PBEsol gives BeTe in F-43m an atomic volume of 22.0 Å^3/atom.
r2SCAN predicts that intermetallic ScAg4 in I4/m has a DOS near EF (about ±0.2 eV) of 0.333 states/eV per atom.
PBEsol predicts that NaNCO in R3m (+2% biaxial strain in the (11-20) plane, other dimensions held) has an E_strain of 2.223 meV per atom and an average in-plane normal stress (+ tensile, − compressive) of 1.455 GPa.
r2SCAN predicts that alpha-magnesium has a DOS near EF (about ±0.2 eV) of 0.388 states/eV per atom, an orientationally averaged unscreened plasma frequency of 7.204 eV, an intraband plasma energy for polarisation parallel to the basal plane of 6.965 eV, a Drude plasma energy ħω_p along the c axis of 7.659 eV, a direction-averaged ρλ of 11.00 10⁻¹⁶ Ω m² and a ρλ perpendicular to the c-axis of 11.52 10⁻¹⁶ Ω m².
rSCAN gives B1 rubidium fluoride (at 3 GPa) a reciprocal of the direction-averaged inverse hole effective mass of 2.345 m_e.
PBEsol predicts that InAl2N3 (indium aluminum nitride) in P3m1 (+1.5% biaxial strain in the (0001) plane) has a calculated energy band gap of 1.18 eV.
GW (G₀W₀@PBE) predicts that zincblende aluminum arsenide in F-43m (+1% uniaxial strain along [001]) has a calculated energy band gap of 1.98 eV. As measured, unstrained AlAs (F-43m) has a band gap of 2.2 eV (298 K).
PBE predicts that GaBP2 in P-4m2 (at 4.5 GPa) has an atomic volume of 15.3 Å^3/atom.
LDA predicts that SnSiO4 in I-4 (-3.6% uniaxial strain along [001]) (remark: doubtful) has a reciprocal of the direction-averaged inverse hole effective mass of 4.307 m_e.
PBEsol gives PbTiO3 in P4mm (+0.75% biaxial strain in the (001) plane) (remark: without LO-TO splitting) an ω_max(Γ) of 626 cm^-1. In the lab, unstrained PbTiO3 (tetragonal, P4mm) shows a highest zone-centre phonon of 794 cm⁻¹ (single crystal, A1(LO3) mode, Raman).
GFN1-xTB (tight binding) predicts that GeSi7 in P-4m2 has a calculated energy band gap of 0.35 eV.
PBEsol gives intermetallic NbTa in Pm-3m (on the lattice of NbW) a DOS near EF (about ±0.2 eV) of 1.344 states/eV per atom, a mean Fermi velocity ⟨vF⟩ of 5.790 10⁵ m/s, an orientationally averaged unscreened plasma frequency of 9.846 eV and a direction-averaged ρλ of 3.727 10⁻¹⁶ Ω m².
PET-OMAD-S (machine-learned potential) gives intermetallic AgAl3 in P4/mmm (remark: without LO-TO splitting) an ω_max(Γ) of 292 cm^-1.
PBE+D3 gives magnesium germanium nitride in P3m1 (-1.5% biaxial strain in the (0001) plane) a calculated energy band gap of 0.24 eV. In the lab, MgGeN2 (Pna21) shows a band gap of 4.28 eV (film, optical transmittance).
PBEsol predicts that Si2GeSn in Pmm2 (+2.25% biaxial strain in the (001) plane) has an atomic volume of 24.5 Å^3/atom.
MS2 predicts that CdBeSSe in R3m has a calculated energy band gap of 2.31 eV.
LDA gives NaTaN2 (sodium tantalum nitride) in R-3m an atomic volume of 11.5 Å^3/atom.
PBEsol gives B1 magnesium sulfide (+3% uniaxial strain along [110], other dimensions held) an E_strain of 6.801 meV per atom and a uniaxial stress σ (positive in tension) of 4.125 GPa.
EAM (force field) predicts that Ag in Fm-3m (at 20 GPa) has an atomic volume of 14.9 Å^3/atom. As measured, Ag (Fm-3m) at ambient pressure has a volume of 16.87 Å³/atom (diffraction).
RPBE predicts that Cu in Fm-3m (-0.8% biaxial strain in the (001) plane) has a ρλ perpendicular to the c-axis of 6.940 10⁻¹⁶ Ω m², a (ρλ)_c of 6.852 10⁻¹⁶ Ω m², an E_strain of 0.291 meV per atom and an average in-plane normal stress (+ tensile, − compressive) of -0.806 GPa.
PET-OMAD-S (machine-learned potential) gives Ta2NbB6 in R-3m an incompressibility of 264 GPa.
PBEsol gives α-AlF3 in R-3c (at 2.5 GPa) a calculated energy band gap of 8.00 eV. In the lab, AlF3 (R-3c) at ambient pressure shows a band gap of 11.0 eV (approximate value).
SevenNet-0 (machine-learned potential) gives intermetallic W3Ag in Cmmm an atomic volume of 16.1 Å^3/atom.
PET-OMAD-S (machine-learned potential) predicts that vacancy-ordered double perovskite cesium hexachlorostannate in Fm-3m (at 3 GPa) has an average κL at 300 K of 1.023 W m⁻¹ K⁻¹ and an isotopically pure lattice thermal conductivity κ_pure at 300 K, averaged over x, y and z of 1.029 W m⁻¹ K⁻¹.